* MgPtNiIn (space group F-43m): TM volume per atom 15.4 Å^3/atom
* tantala (Ta2O5) (space group C2/m), under biaxial strain of -1.5% in the (010) plane: SevenNet-l3i5 (machine-learned potential) volume per atom 18.3 Å^3/atom [experiment: unstrained Ta2O5 (Pmmm): volume = 12.73 Å³/atom (diffraction)]
* Hg4SSe2Te (space group Pmm2): Stillinger-Weber (force field) volume per atom 28.6 Å^3/atom
* AgCu3 (space group C2/m), under biaxial strain of +1.2% in the (001) plane: DFT-LDA volume per atom 12.3 Å^3/atom
* MgCdGe2P3As (space group P1): MACE-MPA-0 (machine-learned potential) volume per atom 23.4 Å^3/atom
* rutile MgF2 (space group P42/mnm), -2% biaxial strain in the (001) plane: DFT (PBEsol) volume per atom 10.6 Å^3/atom [experiment: unstrained MgF2 (P42/mnm): volume = 10.87 Å³/atom (diffraction)]
* Mg3Y2Co2 (space group C2/m): MACE-MPA-0 (machine-learned potential) volume per atom 21.0 Å^3/atom
* BaPt2P (space group I41/amd): DFT (PBEsol) volume per atom 25.7 Å^3/atom
* trichromium silicide (Cr3Si) (space group Pm-3n), under biaxial strain of +2% in the (001) plane: MACE-MPA-0 (machine-learned potential) volume per atom 11.7 Å^3/atom [experiment: unstrained Cr3Si (Pm-3n): volume = 11.81 Å³/atom (diffraction)]
* HfTi3CrC5 (space group R3m), under biaxial strain of -2.25% in the (0001) plane: r2SCAN meta-GGA volume per atom 9.9 Å^3/atom
* Ge3Sn (space group Fm-3m): DFT (PBEsol) volume per atom 20.2 Å^3/atom
* SnGeSe3 (space group P-31m): rev-vdW-DF2 volume per atom 26.0 Å^3/atom
* InB4PSb4 (space group I-4): SCAN+rVV10 volume per atom 18.9 Å^3/atom
* Nb2V3Mo (space group R-3m), under biaxial strain of -1% in the (0001) plane: r2SCAN meta-GGA volume per atom 15.4 Å^3/atom
* La2Co3RuGe4 (space group P-4m2): r2SCAN meta-GGA volume per atom 17.6 Å^3/atom
* PbLa2Nb2O9 (space group I4/mmm): DFT (PBEsol) volume per atom 13.8 Å^3/atom